First-principles data

Compound  Symmetry  Case  observed  Method  Remark  Result
MgHg3S2Se2  R3m  -  -  SevenNet-l3i5 (machine-learned potential)  -  shear modulus (Hill average) 14.19 GPa; Young's modulus (Hill average) 38.52 GPa; elastic constant C11 67.17 GPa; elastic constant C12 35.40 GPa; elastic constant C13 31.33 GPa; elastic constant C33 74.20 GPa
Ba2SrCu3As3  R32  ε_[11-20] = -0.5%, uniaxial  -  PET-OMat-S (machine-learned potential)  -  energy relative to the unstrained cell 0.169 meV/atom; uniaxial stress, positive in tension -0.466 GPa
CdSc2Zr  P4/mmm  -  -  HSE06 hybrid DFT  doubtful: it includes the strain energy of another functional's geometry  formation energy -0.19 eV/atom
BaAg2MnS4  I222  +2.25% shear deformation between [001] and [100]  -  GGA-PBEsol  -  mean distance to the nearest neighbour 2.378 Å; shortest distance from S to its first shell of neighbours 2.191 Å; longest distance from S to its first shell of neighbours 2.702 Å
Fe4CoPdAu2  I4/mmm  -  -  r2SCAN meta-GGA  -  density of states within about 0.2 eV of the Fermi level 0.719 states/eV per atom; spin polarisation near the Fermi level -65.81 %; largest spin moment on one atom 3.035 μB
Cd3PtGa3Ge2  P-62m  under an applied pressure of 3 GPa  -  HSE06 hybrid DFT  -  theoretical band gap 0.00 eV
Sn2SeTe  Cm  +1% uniaxial strain along [100], other dimensions held  -  MS0  doubtful: the gap is so narrow that the bands may be inverted  hole mass (harmonic mean over directions) 0.161 m_e
Ti3MoZn2  Cmmm  -  -  r2SCAN meta-GGA  -  density of states within about 0.2 eV of the Fermi level 0.907 states/eV per atom; shear modulus (Hill average) 49.05 GPa; Young's modulus (Hill average) 131.3 GPa; Poisson's ratio (Hill average) 0.338; longitudinal speed of sound in a polycrystal 5.501 km/s; transverse speed of sound in a polycrystal 2.722 km/s
2H-InAs  -  +0.8% equibiaxial strain in (10-10)  unstrained InAs (F-43m): volume = 27.79 Å³/atom (diffraction)  DFT-LDA  -  volume 27.7 Å³/atom
TiBi  Pm-3m  -  -  DFT-LDA  -  density of states within about 0.2 eV of the Fermi level 1.438 states/eV per atom; mean Fermi velocity 3.077 10⁵ m/s
CoPt5  P4/mmm  -  -  r2SCAN meta-GGA  -  density of states within about 0.2 eV of the Fermi level 1.083 states/eV per atom; spin polarisation near the Fermi level -34.79 %; largest spin moment on one atom 2.228 μB
Ti4CoNiAl5  Pm  -3% equibiaxial strain in (010)  -  HSE06 hybrid DFT  -  density of states within about 0.4 eV of the Fermi level 0.377 states/eV per atom; energy relative to the unstrained cell 20.93 meV/atom; mean in-plane stress, positive in tension -7.752 GPa
MgMnIr2  R-3m  -  -  GGA-PBEsol  -  density 14.00 g/cm³; mean distance to the nearest neighbour 2.605 Å; lattice constant a 4.271 Å; lattice constant c 10.44 Å; mean distance from the Ir site to its 8 nearest neighbours 2.614 Å
In2S3  R-3c  uniaxial [11-20] strain of +1%, laterally clamped  unstrained In2S3 (I41/amd): band gap = 2.1 eV  GLLB-SC  -  theoretical band gap 1.49 eV
Fe3Ir4Si  I4/mmm  -  -  GGA-PBEsol  -  volume 12.9 Å³/atom
Cs2Li4Ac2BiSb3  Cm  -  -  PET-MAD-S 1.6 (machine-learned potential)  -  lowest optical phonon at the zone centre (negative if imaginary) 39.37 cm⁻¹
MoSn2S5Se  P3m1  -  -  r²SCAN+rVV10  -  formation energy -0.54 eV/atom
Nb3TiC2Ge2  P3m1  -  -  GGA-PBEsol  without LO-TO splitting  highest zone-center phonon frequency 650 cm-1
Mn4Co5  I4/mmm  +1.2% uniaxial strain along [100]  -  r2SCAN meta-GGA  -  density of states within about 0.2 eV of the Fermi level 0.424 states/eV per atom; spin polarisation near the Fermi level -23.05 %; largest spin moment on one atom 3.516 μB; energy relative to the unstrained cell 0.755 meV/atom; uniaxial stress, positive in tension 1.605 GPa
V2WSi6  C222  -1% uniaxial strain along [001]  -  HSE06 hybrid DFT  -  volume 12.6 Å³/atom
WCo2Pt  P4/mmm  -  -  r2SCAN meta-GGA  doubtful: a missing or small moment may come from starting with too little spin, or none  shear modulus (Hill average) 147.7 GPa; Young's modulus (Hill average) 381.4 GPa; elastic constant C11 480.3 GPa; elastic constant C12 219.7 GPa; elastic constant C13 233.1 GPa; elastic constant C33 412.8 GPa
Ni4Ag  I4/m  -  -  SevenNet-l3i5 (machine-learned potential)  -  bulk modulus 184 GPa
CaYPt2Ga  Imm2  -  -  MACE-MPA-0 (machine-learned potential)  -  shear modulus (Hill average) 34.66 GPa; Young's modulus (Hill average) 92.26 GPa; Poisson's ratio (Hill average) 0.331; longitudinal speed of sound in a polycrystal 3.862 km/s; transverse speed of sound in a polycrystal 1.940 km/s; elastic Debye temperature 233.9 K
TaTiCo6  Pmm2  -  -  PBEsol+DMFT  -  largest lasting moment of a d shell in the paramagnet 0.556 μB; largest instantaneous moment of a d shell 1.612 μB; mass enhancement of the quasiparticles 1.811